Computed values

| formula | space group | case | observed | functional | remark | computed minimum direct energy gap [eV] |
|---|---|---|---|---|---|---|
| MgHgI4 | P21/m | sheet, 2 layers | - | HSE06@PBE | - | 2.716 |
| Cd5S2SeTe2 (11-20) surface | R3m | 8.7 Å film | - | DFT-PBEsol | - | 1.389 |
| Sc4YN5 (100) surface | C2/m | 14.1 Å film | - | DFT-PBE | - | 0.327 |
| W2MoS6 | Cm | sheet, 2 layers | - | HSE06@PBE | - | 2.295 |
| CdZnTe2 | P3m1 | - | - | DFT-PBE | - | 0.619 |
| CaCdF4 | R-3m | (11-20) surface, 5.7 Å film | - | DFT-PBEsol | - | 4.035 |
| BiSb3Se3Te3 | Cm | free-standing 2D crystal, 2 layers | - | PBE+D3(BJ) | doubtful: the gap is so narrow that the bands may be crossed or inverted | 0.103 |
| PbO | Pmn21 | sheet, 2 layers | bulk PbO (P4/nmm): smallest direct gap = 2.84 eV (300 K, optical absorption) | PBE+D3(BJ) | - | 2.209 |
| hexagonal lanthana (0001) surface | P-3m1 | 6.2 Å film | La2O3 (C-form, Ia-3): optical gap = 5.6 eV (film, onset of strong absorption, UV absorption edge) | PBE+D3(BJ) | - | 3.916 |
| HfSnS2Se2 | Pm | free-standing 2D crystal, 2 layers | - | DFT-HSE06 | doubtful: the step to a band edge, which was taken from another method's bands, may not hold here | 1.093 |
| coloradoite (mercuric telluride) | - | (110) surface plane, 6.9 Å film | bulk HgTe (F-43m): band gap = 0.0 eV (300 K) | PW91 | - | 0.819 |
| BeZnO2 (11-20) surface | P3m1 | 7.4 Å film | - | optB86b-vdW | - | 2.430 |